With r2SCAN meta-GGA, we obtain for Zn7S4Te3 (space group R3m) a volume of 23.3 Å³/atom.
Calculations on ZrTiMo2Si4 (space group Pm) with PET-MAD-S 1.6 (machine-learned potential) (remark: doubtful: it relaxed to a cell whose proportions differ from the given one's by over 8%) yield a shear modulus (Hill average) of 99.13 GPa, a Young's modulus (Hill average) of 249.8 GPa, a Poisson's ratio (Hill average) of 0.260, a longitudinal speed of sound in a polycrystal of 7.053 km/s, a transverse speed of sound in a polycrystal of 4.019 km/s and an elastic Debye temperature of 539.3 K.
With HSE06 hybrid DFT, we obtain for BaCu2SiSe2Te2 (space group C2) an energy of formation of -0.77 eV/atom.
Calculations on La2CuGa (space group Pmm2) with DFT (PBEsol) yield a volume of 23.2 Å³/atom.
With r2SCAN+D3(BJ), we obtain for Ba2TaO4 (space group I4/mmm) (under 6 GPa) a density of states within about 0.2 eV of the Fermi level of 0.280 states/eV per atom.
With MEAM (force field), we obtain for C15 TiCo2 a lowest optical phonon at the zone centre (negative if imaginary) of 94.29 cm⁻¹.
Calculations on Rb4H2O2BrCl (space group Pm) with DFT-LDA yield an energy of formation of -1.75 eV/atom.
With DFT (PBEsol), we obtain for CrFe2Si (space group I4/mmm) a net moment of 0.50 μB/atom. Measurements on CrFe2Si (Fm-3m) find a saturation moment per atom of 0.5125 μB (polycrystal, 5 K, saturation magnetisation).